Calculated properties

Task: estimate the GGA-PBEsol result for ordered Mo0.25W0.75 in Immm, orthorhombic (in the TaW3 lattice).
Answer: computed band gap 0.00 eV

Q: What does HSE06 hybrid DFT give for AgNi2InSb in P3m1, trigonal?
A: The DOS near EF (about ±0.2 eV) is 0.282 states/eV per atom.

Task: estimate the r2SCAN meta-GGA result for Zr5Al in Cmmm, orthorhombic.
Answer: average volume per atom 21.8 Å³ per atom

Task: estimate the PET-MAD-S 1.6 (machine-learned potential) result for ordered Rb1.5K1.5TeF in Fmmm, orthorhombic.
Answer: average volume per atom 31.1 Å³ per atom

Task: estimate the vdW-DF2 result for ordered Bi2Te2.25S0.75 in Pm, monoclinic.
Answer: mh* (harmonic average over directions) 0.393 m_0 and excess enthalpy over a mechanical mixture of Pnma Bi2S3 and Pnma Bi2Te3 19.70 meV per atom

Task: estimate the GGA-PBEsol result for ordered RbNaSe0.5Te0.5 in P4mm, tetragonal.
Answer: E_f -1.03 eV per atom

Task: estimate the HSE06 hybrid DFT result for Pb3CdS2Se2 in R3m (-3% uniaxial strain along [11-20]).
Answer: computed direct band gap 1.255 eV, E(ε) − E(0) 0.813 meV per atom and uniaxial stress (+ tensile, − compressive) -1.090 GPa

Task: estimate the N12 result for Sn6STe5 in P-3m1, trigonal (remark: without LO-TO splitting).
Answer: highest phonon wavenumber at q = 0 (without LO–TO splitting) 181 cm^-1

Q: What does PET-OMAD-S (machine-learned potential) give for ordered TaW0.5Mo0.5 in P4/mmm, tetragonal?
A: The compression modulus is 224 GPa.

Task: estimate the r2SCAN meta-GGA result for ordered InTa0.5Nb0.5O4 in P2, monoclinic (-1.5% biaxial strain parallel to (010)).
Answer: average volume per atom 11.9 Å³ per atom

Q: What does HSE06 hybrid DFT give for VTaAl6 in P4/mmm, tetragonal (remark: doubtful: it includes the strain energy of another functional's geometry)?
A: The E_f is -0.38 eV per atom.

Q: What does MACE-MPA-0 (machine-learned potential) give for Sc2HfP2 in Immm, orthorhombic (remark: without LO-TO splitting)?
A: The highest phonon wavenumber at q = 0 (without LO–TO splitting) is 364 cm^-1.

Task: estimate the GGA-PBEsol result for Mn3SnAs in P-4m2.
Answer: DOS near EF (about ±0.4 eV) 0.703 states/eV per atom, maximum phonon frequency at Γ (simulation cell) 318.3 cm^-1 and maximum atom-resolved spin moment 3.406 Bohr magnetons

Task: estimate the r2SCAN meta-GGA result for Al3BN4 in P-43m, cubic (+1% equibiaxial strain in (110), other strain components zero).
Answer: mean nearest-neighbour (NN) spacing 1.749 Å, minimum first-shell distance around B 1.663 Å and longest B–X distance (X = first-shell neighbor) 1.678 Å

Q: What does PBEsol+DMFT give for HfTa2NbC4 in P4/mmm?
A: The maximum long-time d-shell magnetic moment in the paramagnetic phase is 0.070 Bohr magnetons, the largest instantaneous d-shell magnetic moment is 1.655 Bohr magnetons and the quasiparticle mass enhancement factor m*/mb is 1.021.

Q: What does r2SCAN meta-GGA give for ZnAl2SiN4 in I-42m, tetragonal?
A: The computed band gap is 3.83 eV.

Q: What does DFT-LDA give for alpha-SeO2?
A: The computed direct band gap is 3.821 eV.

Task: estimate the GGA-PBEsol result for PbSi5 in Imm2, orthorhombic.
Answer: DOS near EF (about ±0.2 eV) 0.066 states/eV per atom, G_Hill 45.19 GPa, Young's modulus (Voigt–Reuss–Hill average) 113.1 GPa, VRH Poisson's ratio 0.252, longitudinal sound speed in the polycrystalline material 5.657 km/s and speed of sound (shear waves, polycrystal) 3.258 km/s

Q: What does GGA-PBEsol give for ZrAlSb2 in Amm2, orthorhombic?
A: The DOS near EF (about ±0.2 eV) is 0.301 states/eV per atom, the Fermi velocity averaged over the Fermi surface is 6.487 10⁵ m/s, the G_Hill is 50.72 GPa, the Young's modulus (Voigt–Reuss–Hill average) is 127.5 GPa, the isotropically averaged Drude plasma energy is 4.233 eV and the (ρλ)_avg over directions is 22.19 10⁻¹⁶ Ω m².

Q: What does r2SCAN+rVV10 give for AlPGeS in P3m1, trigonal?
A: The average volume per atom is 21.9 Å³ per atom.

Task: estimate the HSE06 hybrid DFT result for Nb3Mo2 in I4/mmm, tetragonal (remark: without LO-TO splitting).
Answer: highest phonon wavenumber at q = 0 (without LO–TO splitting) 251 cm^-1

Q: What does DFT-LDA give for MgTiIrTl in F-43m, cubic?
A: The mh* (harmonic average over directions) is 0.623 m_0, the G_Hill is 18.58 GPa, the Young's modulus (Voigt–Reuss–Hill average) is 53.59 GPa, the elastic stiffness constant C11 is 156.5 GPa and the elastic stiffness constant C12 is 152.8 GPa.

Task: estimate the GGA-PBEsol result for Pt3Ir3GeSi2 in P-62m, hexagonal.
Answer: E_f -0.27 eV per atom

Task: estimate the PET-OMat-S (machine-learned potential) result for YNi4Si in Cmmm, orthorhombic.
Answer: average volume per atom 13.6 Å³ per atom

Task: estimate the HSE06 hybrid DFT result for Bi2TeO6 in Ccce, orthorhombic.
Answer: computed direct band gap 3.045 eV

Q: What does HSE06 hybrid DFT give for Al7NP6 in I-4m2, tetragonal?
A: The lowest ω_opt(Γ) (< 0 if imaginary) is 83.48 cm^-1.

Q: What does r2SCAN+D3(BJ)+SOC give for Sr2Al3 in Fdd2?
A: The E_f is -0.22 eV per atom.

Task: estimate the HISS result for BaMgGa3 in I-4m2 (remark: without LO-TO splitting).
Answer: highest phonon wavenumber at q = 0 (without LO–TO splitting) 232 cm^-1

Q: What does SG4 give for AlP in P4_2/mnm, tetragonal (+1.5% biaxial strain parallel to (100))?
A: The low-frequency dielectric constant is 10.8.
As measured, unstrained AlP (zincblende, F-43m) has a static permittivity of 9.9.

Q: What does r2SCAN+D3(BJ) give for MgI2 in R-3m, rhombohedral?
A: The average volume per atom is 34.5 Å³ per atom.
When MgI2 (P-3m1) is measured, the volume is 34.18 Å³/atom (150 K, diffraction).

Q: What does GGA-PBEsol give for RbNaMgO2 in C2/c, monoclinic (P = 15 GPa)?
A: The low-frequency dielectric constant is 8.6.

Task: estimate the GGA-PBEsol result for InGa3P2Sb2 in P-4m2 (-2% biaxial strain in the (001) plane) (remark: without LO-TO splitting).
Answer: highest phonon wavenumber at q = 0 (without LO–TO splitting) 331 cm^-1